We ran LDA on NiSi [Fm-3m, cubic] and found that its average volume per atom is 12.6 Å^3/atom. In experiments on NiSi (Pnma), the volume is 12.15 Å³/atom (diffraction).
We ran PBE on TaNbN2 [P-6m2] and found that its average volume per atom is 10.7 Å^3/atom.
When GeSiC2 [P-6m2] (-1% uniaxial strain along [0001]) is calculated with PBE+D3(BJ), the average volume per atom is 14.3 Å^3/atom.
We ran PBEsol on rock-salt SrO [Fm-3m, cubic] and found that its average volume per atom is 16.9 Å^3/atom. As measured, it has a volume of 17.18 Å³/atom (diffraction).
When Ca2NBr [R-3m] (+0.75% biaxial strain in the (0001) plane) is calculated with LDA, the average volume per atom is 19.5 Å^3/atom.
We ran PBE+D3 on In3NAs2 [Imm2, orthorhombic] and found that its average volume per atom is 24.0 Å^3/atom.
When GaAlAsSb [R3m] is calculated with LDA, the average volume per atom is 25.2 Å^3/atom.
When PtNi3Al4 [Pm] (+1% uniaxial strain along [010]) is calculated with PBEsol, the average volume per atom is 12.7 Å^3/atom.
We ran PBEsol on SiCO4 [P21] (+0.8% biaxial strain in the (010) plane) and found that its average volume per atom is 10.8 Å^3/atom.
When Cd8S3Te5 [P3m1, trigonal] (uniaxially strained by -1% along [0001]) is calculated with PBEsol, the average volume per atom is 30.4 Å^3/atom.
We ran MACE-MPA-0 (machine-learned potential) on quartz (SiO2) [P3121, trigonal] and found that its average volume per atom is 13.4 Å^3/atom. As measured, it has a volume of 12.57 Å³/atom (diffraction).
We ran PBE on V2Zn9Al3 [P-3m1, trigonal] and found that its average volume per atom is 16.1 Å^3/atom.
When MgNi2P [Pnma, orthorhombic] is calculated with PET-MAD-S 1.6 (machine-learned potential), the average volume per atom is 12.5 Å^3/atom.
We ran PBE on Ba3ZrTi2O9 [Cmmm, orthorhombic] (uniaxially strained by +1.5% along [100]) and found that its average volume per atom is 13.8 Å^3/atom.
When InCu3O2 [R-3m, rhombohedral] is calculated with PBEsol, the average volume per atom is 15.4 Å^3/atom.
When Pd4GeSi [P-6m2, hexagonal] (under 4.5 GPa) is calculated with PET-MAD-S 1.6 (machine-learned potential), the average volume per atom is 14.1 Å^3/atom.
When CuGaO2 [P3m1, trigonal] is calculated with PBE, the average volume per atom is 12.6 Å^3/atom. Measurements on CuGaO2 (R-3m) find a volume of 11.32 Å³/atom (diffraction).
When CaZn2O3 [C2, monoclinic] is calculated with rigid-ion Morse (force field), the average volume per atom is 13.5 Å^3/atom.
We ran PET-OMAD-S (machine-learned potential) on Na4AsBr [I4/mmm] (-2% biaxial strain in the (001) plane) and found that its average volume per atom is 27.2 Å^3/atom.
When W3MoS8 [P-6m2, hexagonal] is calculated with PET-OMAD-S+D3(BJ) (machine-learned potential), the average volume per atom is 16.5 Å^3/atom.
We ran PBEsol on hexagonal Laves phase TaCr2 (under 10 GPa) and found that its average volume per atom is 13.0 Å^3/atom. In experiments on TaCr2 (P63/mmc) at ambient pressure, the volume is 14.11 Å³/atom (diffraction).
When SnPb3C2Ge2 [P3m1] is calculated with PET-OMat-S (machine-learned potential), the average volume per atom is 25.3 Å^3/atom.
When ScInN2 [R-3m, rhombohedral] (+2% (0001) biaxial strain) is calculated with PBEsol, the average volume per atom is 12.2 Å^3/atom.
We ran PBE+D3(BJ) on NbWSSe3 [P3m1, trigonal] (-1% (0001) biaxial strain) and found that its average volume per atom is 19.5 Å^3/atom.